DFT results

| Crystal | Space group | System | Theory | Remark | Result | experiment |
|---|---|---|---|---|---|---|
| 3R-MoS₂ | - | - | PBE+D2 | - | hole mass (harmonic mean over directions) 0.679 m_e | MoS2 (2H, P63/mmc): hole mass 0.8 m_e (in the basal plane, 20 K, ARPES) |
| PtPdGeSi | Pmn2₁ | - | MACE-MPA-0 (machine-learned potential) | - | bulk modulus 143 GPa | - |
| Ti2SiGe | Pmn21 | (100) surface, 5.5 Å film | DFT-PBEsol | - | density of states within about 0.2 eV of the Fermi level 0.623 states/eV per atom | - |
| ordered Zr₀.₅Ti₀.₅Si | Pmn2₁ | point defect Nᵢ[0], 32-atom host supercell | RPBE | - | density of states within about 0.4 eV of the Fermi level 0.378 states/eV per atom | - |
| Ta₃Al₅ | P4/mmm | point defect Ga_{Al} (next to 8 Al and 4 Ta), site fraction 1/20 | DFT-PBEsol | - | substitution energy 0.05 eV | - |
| Cu2ZnGeSe4 | I-4 | Mn substituting for Cu (site 1 of 2), 25% Mn | DFT-PBE | - | net spin moment of the cell 4.094 μB; largest spin moment on one atom 4.297 μB | - |
| PbFCl-type CaHBr | - | - | DFT (LDA) | - | calculated smallest direct gap 3.407 eV | - |
| ordered GaTe₀.₅Se₀.₅ | R3m | two-dimensional structure, 2L | DFT (LDA) | doubtful | electron affinity 4.06 eV | - |
| ordered Ge₀.₇Si₀.₃ | Cm | point defect Ge_{Si}[0] (site 3 of 3), 30-atom host supercell, Si-rich regime | PET-OMAD-S (machine-learned potential) | - | formation energy -0.04 eV | - |
| ScAu₂(001) | I4/mmm | thickness t = 4.4 Å | DFT-PBE | - | surface energy 1.14 J/m2 | - |
| Cu4Al3 | R-3m | - | DFT-PBE | - | density of states within about 0.4 eV of the Fermi level 0.313 states/eV per atom | - |
| ScTaO₄ | C2/m | - | MACE-MPA-0 (machine-learned potential) | - | formation energy -3.36 eV/atom | - |